Simulation summary

We ran r2SCAN+U on tetragonal Ni2KF6 (P4/mmm) and found that its total magnetic moment per atom is 0.3 μB per atom.
We ran HSE06 hybrid DFT on orthorhombic CuBiBaS3 (Cmcm) and found that its theoretical direct gap Eg^dir is 2.27 eV.
We ran GGA-PBE on monoclinic VBiO4 (P21/m) and found that its theoretical band gap Eg is 2.9 eV.
When rhombohedral PbAl2As2Se (R3m) is calculated with r2SCAN meta-GGA, the cell volume per atom is 25 A^3/atom.
We ran r2SCAN meta-GGA on orthorhombic VRhO4 (Cmcm) and found that its cell volume per atom is 12 A^3/atom.
When orthorhombic RhLaGe (Pnma) is calculated with r2SCAN meta-GGA, the theoretical band gap Eg is 0.0 eV.
When MgAu2O4 (P21/c) (no spin) is calculated with r2SCAN meta-GGA, the ΔHf is -1.0 eV per atom.
When RbTlMo2O8 (P-3) is calculated with r2SCAN meta-GGA, the ΔHf is -1.9 eV per atom.
When orthorhombic PaYB8 (Cmmm) is calculated with r2SCAN meta-GGA, the crystallographic density Dx is 6.67 g/cm3, the ΔE vs. competing phases is 16 meV atom⁻¹, the cohesive energy is 6.64 eV per atom and the density of states at the Fermi energy is 0.28 per eV per atom.
We ran r2SCAN+rVV10 on Y6Co2Bi (Immm) and found that its theoretical band gap Eg is 0.0 eV.
When monoclinic CuCa (P21/m) is calculated with r2SCAN meta-GGA, the cell volume per atom is 24 A^3/atom.
When K3CuBe2As3 (P-62m) is calculated with the learned potential PET-MAD, at its own relaxed structure and not DFT's, the volume after relaxation with a machine learning potential is 23.18 A^3/atom, the MLIP formation energy (MLIP-relaxed structures) is -0.443 eV per atom and the energy relative to competing phases from a machine-learning potential at its own optimized geometries is 61 meV atom⁻¹.
As measured, Bi2Mg2Ba (P-3m1) has a density of 5.95 g/cm³ (Al2CaSi2 type, X-ray density). When trigonal Bi2Mg2Ba (P-3m1) is calculated with GGA-PBE, the crystallographic density Dx is 5.75 g/cm3, the ΔE vs. competing phases is -106 meV atom⁻¹ and the cohesive energy is 2.62 eV per atom.
We ran r2SCAN meta-GGA on BaPt2Ga (P63/mmc) and found that its crystallographic density Dx is 10.43 g/cm3, its ΔE vs. competing phases is 59 meV atom⁻¹, its cohesive energy is 4.90 eV per atom and its density of states at the Fermi energy is 0.39 per eV per atom.
Experimentally, Cd0.5Ca0.5O (alloy, Fm-3m) has an optical gap of 2.83 eV. When tetragonal CdCaO2 (I41/amd) is calculated with HSE06 hybrid DFT, the theoretical band gap Eg is 2.5 eV.
We ran GGA-PBE on tetragonal Au2Ba2O5 (P42/m) and found that its ΔHf is -1.4 eV per atom.
We ran HSE06+D3 on rhombohedral Bi2CaSe2S2 (R-3m) and found that its theoretical band gap Eg is 1.3 eV.
We ran r2SCAN meta-GGA on cubic Ir2Bi2O7 (Fd-3m) and found that its ΔHf is -1.1 eV per atom.
We ran r2SCAN+rVV10 on tetragonal Fe2CeP2 (I4/mmm) (remark: the magnetic order is undecided) and found that its total magnetic moment per atom is 0.1 μB per atom.
We ran r2SCAN meta-GGA on monoclinic RhFeSb4 (P2/m) and found that its crystallographic density Dx is 8.12 g/cm3, its ΔE vs. competing phases is 94 meV atom⁻¹, its cohesive energy is 3.58 eV per atom and its density of states at the Fermi energy is 0.29 per eV per atom.
When rhombohedral Cr3MnY4O14 (R-3m) is calculated with r2SCAN+U, the ΔHf is -2.9 eV per atom.
When triclinic MoSmTe5 (P-1) is calculated with the free ion's multiplets, the free-ion μ_eff of the f ion at 300 K is 1.6 μB.
We ran GGA-PBE on hexagonal Ir3LuB2 (P6/mmm) and found that its cell volume per atom is 13 A^3/atom.
When Mn2GeS4 (Pnma) is calculated with r2SCAN meta-GGA, the maximum altermagnetic spin splitting is 0.17 eV, the average AM spin splitting is 0.021 eV and the energy of the lowest non-altermagnetic order relative to the lowest altermagnetic order is 6.5 meV per magnetic atom.
We ran r2SCAN meta-GGA on orthorhombic ZnNi2P (Pmn21) (spin polarisation off) and found that its ΔHf is -0.4 eV per atom.
We ran r2SCAN+rVV10 on trigonal CdSi5P5Cl2 (P3m1) and found that its G is 25 GPa and its Young's modulus is 62 GPa.
We ran r2SCAN meta-GGA on hexagonal Pt2U3Si4 (P-62m) and found that its cell volume per atom is 20 A^3/atom.
We ran HSE06 hybrid DFT on MgAs2 (I4122) and found that its theoretical direct gap Eg^dir is 1.50 eV.
When monoclinic LuNa2SbTe4 (P2/m) is calculated with r2SCAN+D3, the crystallographic density Dx is 5.82 g/cm3 and the ΔE vs. competing phases is 3 meV atom⁻¹.
As measured, PtFe (P4/mmm) has an ordered moment of 2.8 μB (for Fe, by neutron diffraction, on a bulk sample) and a net moment of 1.7 μB/atom. When L10 PtFe (P4/mmm) is calculated with r2SCAN meta-GGA, the largest local moment is 3.29 μB, the saturation magnetic polarisation Js is 1.49 T, the magnitude of the spin polarization at the Fermi level is 56 % and the lowest energy among non-FM spin configurations, referenced to FM is 24 meV per magnetic atom.
When hexagonal Cr3CsS3 (P63/m) is calculated with r2SCAN meta-GGA, the theoretical direct gap Eg^dir is 1.01 eV.
When tetragonal In2TiLi (P4/mmm) is calculated with r2SCAN meta-GGA, the largest local moment is 0.40 μB, the saturation magnetic polarisation Js is 0.08 T, the magnitude of the spin polarization at the Fermi level is 38 % and the lowest energy among non-FM spin configurations, referenced to FM is 7.4 meV per magnetic atom.